DFT results

Calculations on Pt8Ag (I4/mmm) with WC (remark: doubtful: it includes the strain energy of another functional's geometry) yield a formation energy per atom of 0.02 eV/atom.

With DFT-LDA, we obtain for CsKPdCl4 (Pmmm) (+1.5% biaxial strain in the (001) plane) an atomic volume of 29.8 A^3/atom.

With GGA-PBEsol, we obtain for Rb2GeSeTe (P21/m) an atomic volume of 38.3 A^3/atom.

Calculations on monoclinic barium bismuthate (C2/m) (+1% biaxial strain in the (001) plane) with GGA-PBEsol yield an atomic volume of 16.5 A^3/atom. As measured, unstrained BaBiO3 (C2/m) has a volume of 16.42 Å³/atom (diffraction).

With PET-OMat-S (machine-learned potential), we obtain for HfTi3Mo2Pt2 (I4mm) (+2.4% biaxial strain in the (110) plane, other dimensions held) (remark: without LO-TO splitting) a maximum zone-center phonon frequency (no LO-TO splitting) of 255 1/cm.

Calculations on Mn2B (dimanganese boride) (I4/mcm) with GGA-PBEsol yield an atomic volume of 8.5 A^3/atom. In the lab, it shows a volume of 9.29 Å³/atom (diffraction).

Calculations on MgZnSeTe (R3m) with GGA-PBEsol yield an ε(0) of 9.2.

With r2SCAN meta-GGA, we obtain for SrInClBr2 (P21/m) (-1.2% biaxial strain in the (001) plane) a lowest Γ-point phonon frequency excluding acoustic modes (imaginary reported as negative) of 28.41 1/cm, an ε_∞ (isotropic average) of 3.579 and a directionally averaged long-wavelength refractive index of 1.892.

Calculations on rock-salt MgSe (Fm-3m) (+3% biaxial strain in the (110) plane) with DFT-LDA yield an atomic volume of 20.4 A^3/atom.

With PET-OMAD-S (machine-learned potential), we obtain for Sn5S3Se2 (C2/m) a G_VRH of 23.07 GPa, an E_VRH of 60.65 GPa, a Poisson's ratio ν_H in the Hill approximation of 0.315, a longitudinal sound speed in the polycrystalline material of 3.865 km s⁻¹, a transverse wave speed c_T in a polycrystalline solid of 2.010 km s⁻¹ and a Θ_D (elastic) of 230.1 K.

Calculations on CaSiO2S (P4mm) with MACE-MPA-0 (machine-learned potential) (remark: without LO-TO splitting) yield a maximum zone-center phonon frequency (no LO-TO splitting) of 566 1/cm.

With r²SCAN+rVV10, we obtain for Cd2HgS2Te (I-4m2) an atomic volume of 28.2 A^3/atom.